How well do first-principles methods describe ilmenite-type MnSnO3 (R-3)?

Lattice constant c: calculated: PBE+U 14.74 Å; PBE 14.65 Å; PBEsol 14.4 Å; r2SCAN 14.49 Å | experiment: 14.505 Å (diffraction)
Volume: calculated: r2SCAN+rVV10 11.92 Å³/atom; revPBE 12.8 Å³/atom; PBE+U 12.53 Å³/atom; rigid-ion Morse (force field) 12.16 Å³/atom; r2SCANh 11.95 Å³/atom; SevenNet-l3i5 (machine-learned potential) 12.57 Å³/atom; r2SCAN+U 12.1 Å³/atom; PET-OMat-S (machine-learned potential) 12.6 Å³/atom; PBEsol 11.94 Å³/atom; r2SCAN+U+rVV10 11.98 Å³/atom; CHGNet 0.3.0 (machine-learned potential) 12.6 Å³/atom; r2SCAN 12.03 Å³/atom; HSE06 12.03 Å³/atom; PBE 12.42 Å³/atom | experiment: 12.02 Å³/atom (diffraction)
Lattice constant a: calculated: PBE 5.419 Å; r2SCAN 5.369 Å; PBE+U 5.437 Å; PBEsol 5.359 Å | experiment: 5.359 Å (diffraction)